{"compound": "GeC5 (11-20) surface", "space_group": "P3m1", "system": "5.5 Å thick film", "method": "PBEsol", "E_surf [J/m2]": -1.10}
{"compound": "MnCoFe4O8 (manganese cobalt iron oxide)", "space_group": "F-43m", "expt.": "Co0.5Mn0.5Fe2O4 (Fd-3m): saturation moment per atom 0.53 μB (nanostructure, 4.2 K, VSM to 12 T)", "method": "PBE+U", "net magnetization [μ_B/atom]": 2.00}
{"compound": "C38-type manganese aluminum germanide (001) surface", "system": "11.7 Å thick film", "method": "PBE", "remark": "doubtful: it includes the strain energy of another functional's geometry", "E_surf [J/m2]": 1.21}
{"compound": "2H-tantalum disulfide", "space_group": "P6_3/mmc", "system": "two-dimensional (2D) nanosheet, 3 layers thick", "expt.": "TaS2 (P63/mmc): work function 5.6 eV", "method": "r²SCAN", "work function [eV]": 6.10}
{"compound": "Ni2AlAs (nickel aluminum arsenide)", "space_group": "Pmc2_1", "system": "(010) slab, 5.7 Å thick film", "method": "optB88-vdW", "DOS near EF (about ±0.2 eV) [states/eV per atom]": 0.618}
{"compound": "InGaAlAs3 (indium gallium aluminum arsenide)", "space_group": "Cm", "system": "(010) slab, 6.2 Å thick film", "method": "PBE", "E_surf [J/m2]": 0.59}
{"compound": "wurtzite gallium phosphide", "expt.": "GaP (P63mc): band gap 2.19 eV (nanostructure, film, 10 K, photoluminescence excitation)", "method": "PBE", "calculated energy band gap [eV]": 1.29}
{"compound": "zinc-blende Si0.5Ge0.5", "system": "neutral Ge vacancy defect (Vac_Ge), Ge-rich environment, 32 atoms per supercell", "method": "SevenNet-l3i5 (machine-learned potential)", "E_form [eV]": 2.20}
{"compound": "φ-In2Ag", "space_group": "I4/mcm", "system": "neutral In interstitial (In_i), Ag-rich environment, 24 atoms per supercell", "method": "r²SCAN", "remark": "doubtful: it includes the strain energy of another functional's geometry", "E_form [eV]": 0.59}
{"compound": "ordered In0.4Al0.6Sb", "space_group": "R3m", "method": "r2SCAN+D4", "remark": "doubtful: it includes the strain energy of another functional's geometry", "formation enthalpy [eV per atom]": -0.22}
{"compound": "ordered LaMg0.75Zn0.25", "space_group": "Im-3m", "method": "PW91", "DOS near EF (about ±0.4 eV) [states/eV per atom]": 1.021}
{"compound": "TaHf2S2Se4", "space_group": "Cm", "system": "two-dimensional (2D) nanosheet, 1L", "method": "PBE+D3(BJ)", "work function [eV]": 5.00}
{"compound": "beta-gallium oxide (100) surface", "space_group": "C2/m", "system": "17.9 Å thick film", "method": "PBEsol+D3(BJ)", "ionization potential (IP) [eV]": 7.07}
{"compound": "InAlSe3 (indium aluminum selenide)", "space_group": "R3c", "system": "(11-20) slab, 13.3 Å thick film", "method": "PBE", "remark": "doubtful: it includes the strain energy of another functional's geometry", "E_surf [J/m2]": 0.23}
{"compound": "GaAlGeO5", "space_group": "Pc", "system": "Sn substituting for Ga (6-fold site), 1 in 4", "method": "PBE+D3(BJ)", "calculated largest energy gap near the Fermi level [eV]": 2.289, "calculated highest occupied to lowest unoccupied eigenvalue gap [eV]": 0.000}
{"compound": "rosiaite-type strontium metaantimonate", "system": "neutral Sb vacancy defect (Vac_Sb), 27-atom simulation cell", "method": "PBEsol", "average outward relaxation of the first-neighbor shell around the defect [Å]": 0.176, "max. displacement of host atoms [Å]": 0.257}
{"compound": "InGa5As6 (indium gallium arsenide)", "space_group": "Cm", "system": "(010) slab, 18.2 Å thick film", "method": "PBEsol", "mean NN distance [Å]": 2.467, "slab thickness d between the centres of the outermost atoms [Å]": 17.11, "shortest interatomic distance [Å]": 2.432}
{"compound": "TiHfPbSrO6", "space_group": "Pmmm", "method": "SevenNet-l3i5 (machine-learned potential)", "atomic volume [Å³ per atom]": 13.3}
{"compound": "ordered Sn0.5Si0.5O2 (010) surface", "space_group": "Cmmm", "system": "9.7 Å thick film", "method": "PBEsol", "ionization potential (IP) [eV]": 7.02}
{"compound": "B2Nb2SO7", "space_group": "Cm", "method": "PBEsol", "⟨dNN⟩ for O [Å]": 1.475, "⟨dNN⟩ for S [Å]": 1.890}
{"compound": "YInSc4N6", "space_group": "Cmmm", "method": "LDA", "formation enthalpy [eV per atom]": -1.84}
{"compound": "NbSiC2", "space_group": "R3m", "method": "PBE", "N(EF) [states/eV per atom]": 0.500, "average Fermi velocity [10⁵ m/s]": 3.326}
{"compound": "YAgTe2 (yttrium silver telluride)", "space_group": "P-42_1m", "system": "(100) slab, 10.4 Å thick film", "method": "HSE06", "calculated energy band gap [eV]": 1.22}
{"compound": "BiSb3Se2Te4", "space_group": "Cm", "system": "two-dimensional (2D) nanosheet, 1L", "method": "HSE06", "ionization potential (IP) [eV]": 5.28}
{"compound": "ordered Cd0.5Zn0.5S (11-20) surface", "space_group": "R3m", "system": "8.0 Å thick film", "method": "LDA", "ionization potential (IP) [eV]": 6.32}
{"compound": "yttrium niobate (YNbO4)", "space_group": "P2/c", "system": "(001) slab, 13.1 Å thick film", "method": "HSE06", "ionization potential (IP) [eV]": 8.26}
{"compound": "hexagonal Na3P", "space_group": "P63/mmc", "system": "Se substituting for P, 1 in 6", "method": "PBE", "cell parameter a [Å]": 5.003, "c [Å]": 8.977, "average bond length at the dopant site (11 nearest neighbors) [Å]": 3.187, "ΔV_atom/V_atom [%]": 3.303}
{"compound": "NbW2CN2", "space_group": "Cm", "system": "Ta substituting for Nb, 25% Ta", "method": "optB88-vdW", "DOS near EF (about ±0.4 eV) [states/eV per atom]": 0.281}
{"compound": "ZrCoNiSi2 (zirconium cobalt nickel silicide)", "space_group": "I-4m2", "system": "(100) slab, 7.4 Å thick film", "method": "LDA", "work function [eV]": 4.60}
{"compound": "diamond cubic tin (110) surface", "system": "hydrogen-terminated film, 9.4 Å thick", "expt.": "bulk Sn (Fd-3m): band gap 0 eV (at an unstated temperature)", "method": "LDA", "calculated direct gap Eg,dir [eV]": 0.212}
{"compound": "GeCSi10", "space_group": "Cm", "method": "PET-OMat-S (machine-learned potential)", "formation enthalpy [eV per atom]": 0.15}
{"compound": "WRuO4 (tungsten ruthenium oxide)", "system": "(100)-cut slab, ~10 Å thick ({110} of the parent tetragonal lattice), outermost O replaced by Se", "method": "HSE06", "remark": "doubtful: this k-mesh is coarse for a metal", "work function [eV]": 4.81}